Calculated properties

Ta2Mo4RuIr (space group Pmmm) by PET-OMat-S (machine-learned potential) -> B0 245 GPa
4H-tin(IV) sulfide (space group P6_3mc, #186), Ag replacing Sn (Ag(Sn)), 1 in every 8 substituted by rVV10 (remark: doubtful: the moment doesn't fit the electron count, so bands are partly filled on this k-mesh) -> net spin magnetic moment per cell 0.802 μB, maximum local spin moment 0.122 μB
Co3GaAl3 (space group R-3m, #166), neutral Co-site vacancy (V(Co)), supercell of 28 atoms by PBEsol -> electronic density of states near the Fermi level (within about 0.4 eV) 0.501 states/eV per atom, electron spin polarization in an energy window around EF 5.89 %, net spin magnetic moment per cell 1.69 μB, maximum local spin moment 0.257 μB
Y2GeCl2 (space group R-3m, #166), neutral antisite Cl on the Ge sublattice (Cl(Ge)), supercell of 35 atoms by HSE06+D3(BJ) -> calculated largest gap near EF 0.752 eV, calculated energy gap between occupied and unoccupied states 0.000 eV
NaLi2AcP2 (space group P-3m1, #164), Sr replacing Ac (Sr(Ac)), doped with 11.1% strontium by HSE06 -> calculated energy gap between occupied and unoccupied states 0.000 eV
SrIrCoB2 (space group I-4m2) by HSE06 -> calculated electronic band gap 0.00 eV
RbNiC2N2Br (space group I4/mmm, #139), neutral Ni-site vacancy (V(Ni)) (next to 4 N), 28 atoms per supercell, pure elements as reference by PBEsol (remark: doubtful) -> E_f 3.13 eV
VHfTaC3 (space group I4mm, #107) by r²SCAN -> electronic density of states near the Fermi level (within about 0.2 eV) 0.474 states/eV per atom
Cu6BiAsS8 (space group F-43m, #216) by HSE06 -> electronic density of states near the Fermi level (within about 0.4 eV) 0.210 states/eV per atom
VCo2Si3 (space group R3m, #160), Ni replacing Co (Ni(Co)) (next to 7 Si and 1 V), 1 in every 8 substituted by r²SCAN -> substitution energy E_sub -0.33 eV
CdSnAs2 (cadmium tin arsenide) (space group P-4m2, #115), neutral Cd-site vacancy (V(Cd)), 32 atoms per supercell, pure elements as reference by PBEsol (remark: doubtful) -> E_f 1.58 eV
Zn4Se2STe (space group I-42m, #121) by HSE06 -> calculated electronic band gap 2.34 eV
MoNi5(10-10) slab (space group P-62m, #189), 15.1-Å-thick slab by r²SCAN -> average nearest-neighbour interatomic distance 2.450 Å, slab thickness between the outermost nuclei 13.78 Å, shortest interatomic distance 2.387 Å
BaZrO3 (BZO) (space group R-3c, #167), (11-20) surface, 11.8-Å-thick slab by rigid-ion Morse (force field) (remark: doubtful) -> specific surface energy 2.14 J/m²
TiWN(110) slab (space group I4_1md, #109), 4.5-Å-thick slab by r²SCAN -> electron work function 3.74 eV
K2Ag2GeS4 (space group Fddd) by HSE06 -> calculated minimum direct band gap 2.828 eV
NbRhCoGa(110) slab (space group F-43m, #216), 10.7-Å-thick slab by PBEsol -> calculated electronic band gap 0.00 eV
WPt2Cu(110) slab (space group P4/mmm, #123), 3.9-Å-thick slab by SOGGA (remark: doubtful: it includes the strain energy of another functional's geometry) -> specific surface energy 2.76 J/m²
Ta3Ti2VC6 (space group P-1, #2), Nb replacing Ta (Nb(Ta)) (site 2 of 2), 1 in every 6 substituted by r²SCAN -> cell parameter a 3.101 Å, b 5.344 Å, cell parameter along the c axis 8.173 Å, mean dopant–neighbour distance over the 6 closest atoms 2.210 Å, per-atom volume change ΔV/V0 0.081 %
V12RuGe3 (space group Pmmm) by LDA -> electronic density of states near the Fermi level (within about 0.4 eV) 1.032 states/eV per atom
RbBrF2 (space group P63/mmc), Te substituting for Br, 1 in 8 by r²SCAN -> cell parameter a 4.571 Å, cell parameter along the c axis 11.97 Å, per-atom volume change ΔV/V0 0.465 %
BaSiF6 (space group R-3m), (11-20) surface, 7.2 Å film by LDA -> E_vac − E_CBM 1.58 eV
Sn3Ge7C2 (space group Cm, #8), Si replacing Sn (Si(Sn)) (site 1 of 3), 1 in every 9 substituted by LDA -> electronic density of states near the Fermi level (within about 0.4 eV) 0.171 states/eV per atom
InS (indium monosulfide) (space group Pnnm, #58) by LDA -> calculated largest gap near EF 1.535 eV, calculated energy gap between occupied and unoccupied states 1.535 eV; vs measured: band gap 1.9 eV (single crystal, 300 K, optical measurements)